First-principles data

[PBE] hexagonal Cs2O (space group P6_3/mmc): V/N = 32.3 Å³/atom; vs observed: Cs2O (R-3m): volume 33.10 Å³/atom (diffraction)
[HSE06@PBE] dolomite CaMgC2O6 (space group R-3), -2.4% biaxial strain in the (0001) plane: calculated Eg^dir = 7.668 eV
[PBEsol] trigonal Cd5MgSe3Te3 (space group P3m1), -1% uniaxial strain along [0001]: mean transverse normal strain = 0.307 %
[GLLB-SC] zincblende CSi, +2% uniaxial strain along [001], other dimensions held: calculated band gap = 2.38 eV; vs observed: unstrained CSi (β (cubic, diamond-type), F-43m): band gap 2.2 eV